We ran HISS on tetragonal ZnPt5Rh4 (101) [P4/mmm] (10.8 Å film) and found that its N(E) within ~0.2 eV of EF is 0.771 states/eV per atom.
We ran r2SCAN+D4 on orthorhombic Al3P2Sb (010) [Imm2] (12.1 Å film) and found that its IP is 4.9 eV.
We ran r²SCAN on a neutral Hf vacancy (VHf) in orthorhombic Pt2HfMgSb2 [Fdd2] (24-atom cell) and found that its average outward displacement of the defect's nearest neighbors is 0.143 Å and its greatest distance moved by any host atom is 0.158 Å.
When the (100) surface of SrSeO3 [Pnma] (6.2 Å film) is calculated with HSE, the IP is 6.6 eV.
When a sheet of PdSeO3 is calculated with HSE03, the IP is 5.9 eV.
We ran r2SCAN+D3(BJ)-ATM on a neutral Li vacancy (Vac_Li) in monoclinic VLiF6 [C2/m] (32-atom cell) and found that its maximum local spin moment is 0.097 μB.
We ran MACE-MPA-0 (machine-learned potential) on a neutral Se vacancy (VSe) (site 5 of 5) in trigonal Sn4TaSe10 [P-3m1] (45-atom cell, from the pure elements) (remark: doubtful: it includes the strain energy of another functional's geometry) and found that its formation energy is 0.7 eV.
We ran HSE on a neutral Ga vacancy (VGa) (site 4 of 4) in monoclinic Al3Ga4InN8 [Pm] (64-atom cell) and found that its average outward displacement of the defect's nearest neighbors is 0.187 Å and its greatest distance moved by any host atom is 0.267 Å.
We ran GGA-PBEsol on monoclinic CdPb4Te5 [C2/m] (remark: doubtful: it relaxed to a cell whose proportions differ from the given one's by over 8%) and found that its Debye temperature (elastic) is 162.9 K.
When a neutral Hf-on-V antisite in HfTa2VC3 [R3m] (28-atom cell, from the pure elements) is calculated with LDA (remark: doubtful: it includes the strain energy of another functional's geometry), the formation energy is -1.0 eV.
When trigonal AlSrSiH (11-20) [P3m1] (8.4 Å film) is calculated with HSE, the vertical distance between the film's topmost and bottommost nuclei is 8.649 Å and the shortest nearest-neighbor distance is 1.655 Å.
We ran MACE-MPA-0 (machine-learned potential) on Gd2S3-type yttrium sesquioxide [Pnma] and found that its isotropic shear modulus μ (Hill approximation) is 62.99 GPa, its VRH Young's modulus is 163.3 GPa, its VRH Poisson's ratio is 0.296, its longitudinal sound speed in the polycrystalline material is 6.182 km s⁻¹, its transverse elastic wave velocity in the polycrystal is 3.327 km s⁻¹ and its Debye temperature (elastic) is 468.2 K. In experiments on Y2O3 (Ia-3), the shear modulus is 67 GPa, the Young's modulus is 180 GPa (ceramic, 298 K, extrapolated to zero porosity), the Poisson's ratio is 0.298 (293 K), the longitudinal speed of sound is 6.876 km/s (polycrystal, 99.99% dense, ultrasonic pulse-echo) and the transverse speed of sound is 3.67 km/s (polycrystal, 99.99% dense, ultrasonic pulse-echo). In experiments on Y2O3 (cubic, Ia-3), the Debye temperature is 465 K (single crystal).
When a W substitutional on Mo (WMo) (site 2 of 2) in orthorhombic PtIr5Mo2 [Amm2] (1 in 8) is calculated with r2SCAN+SOC, the N(E) within ~0.4 eV of EF is 0.717 states/eV per atom.
When As substituting for S (site 2 of 4) in Zr2TiSnS8 [P2/m] (1 in 16) is calculated with LDA, the ΔE_sub is 2.6 eV.
When a Ca substitutional on Ba (CaBa) in rhombohedral Pt2IrBa6 [R-3] (1 in 24) is calculated with r2SCAN+SOC (remark: doubtful: it includes the strain energy of another functional's geometry), the ΔE_sub is 0.1 eV.
We ran r²SCAN on cubic MnCr2V (110) [F-43m] (6.0 Å film) (remark: doubtful: the run may have ended in a false, metastable or unconverged electronic or spin state) and found that its E_surf is 3.2 J/m2.
We ran GGA-PBEsol on Al substituting for Si in Mg2SnSiN4 [I-4] (under -1.5% of biaxial strain in the (001) plane, 1 in 4) and found that its net spin magnetisation per cell is 1 μB and its maximum local spin moment is 0.100 μB.
We ran WC on neutral H at an interstitial site (H_i) in trigonal dimagnesium germanide [P31m] (27-atom cell, Ge-rich) (remark: doubtful: it includes the strain energy of another functional's geometry) and found that its formation energy is 0.3 eV.
We ran GGA-PBEsol on Ra substituting for K (site 3 of 3) in K2SO3 [P-3m1] (1 in 12) and found that its net spin magnetisation per cell is 1 μB and its maximum local spin moment is 0.080 μB.
When the (001) surface of In2GaAlSe6 [C2/c] (5.3 Å film) is calculated with HSE, the calculated lowest direct band-gap energy E_dir is 2.454 eV.
When orthorhombic Sr2OTe (010) [Cmcm] (14.6 Å film) is calculated with SevenNet-0+D3(BJ) (machine-learned potential), the E_surf is 0.5 J/m2.
When a Hf substitutional on Nb (HfNb) in tetragonal W7Nb [P4/mmm] (1 in 4) is calculated with optB88-vdW (remark: doubtful: it includes the strain energy of another functional's geometry), the ΔE_sub is 0.1 eV.
When La2AuZnSi2 [P-6m2] is calculated with r2SCAN+SOC, the V/N is 23 Å³ per atom.
When monoclinic Cu2Ge3O8 (100) [C2/m] (9.6 Å film) is calculated with GGA-PBEsol (remark: not the ground state), the electron affinity χ is 6.0 eV.
We ran r2SCAN+rVV10 on a Ga substitutional on Ni (GaNi) in monoclinic NiC2N2S2 [C2/m] (1 in 4) and found that its net spin magnetisation per cell is 5 μB and its maximum local spin moment is 1.328 μB.
When Ag substituting for Ni in NiTa2O6 [P42/mnm] (1 in 4) is calculated with HSE (remark: doubtful: the moment doesn't fit the electron count, so bands are partly filled on this k-mesh), the calculated widest band gap in the vicinity of the Fermi level is 2.801 eV, the calculated highest occupied to lowest unoccupied eigenvalue gap is 0.000 eV, the net spin magnetisation per cell is 6 μB and the maximum local spin moment is 1.765 μB.
We ran HSE on tetragonal Sn2Nb2ZrHf (100) [I4mm] (8.0 Å film) and found that its calculated band gap Eg is 0.0 eV.
We ran HSE on the (110) surface of Ti3TaIn2 [P4/mmm] (7.0 Å film) (remark: doubtful: it includes the strain energy of another functional's geometry) and found that its E_surf is 1.8 J/m2.
When monoclinic Mo2Ta2C3 (001) [C2/m] (5.2 Å film) is calculated with r2SCAN+SOC, the E_surf is 2.3 J/m2.
We ran GGA-PBEsol on the (10-10) surface of Mg3La3PdIn2 [P-62m] (13.2 Å film) and found that its N(E) within ~0.2 eV of EF is 1.141 states/eV per atom.
When CaLaIr [Pnma] is calculated with GGA-PBEsol, the N(E) within ~0.4 eV of EF is 0.625 states/eV per atom.
When tetragonal Ni4Co2Zr [I4/mmm] is calculated with GGA-PBEsol, the elastic stiffness c13 is 133.6 GPa, the elastic stiffness c33 is 382.1 GPa, the elastic stiffness c44 is 74.23 GPa, the maximum local spin moment is 1.474 μB, the VRH Poisson's ratio is 0.332 and the longitudinal sound speed in the polycrystalline material is 5.920 km s⁻¹.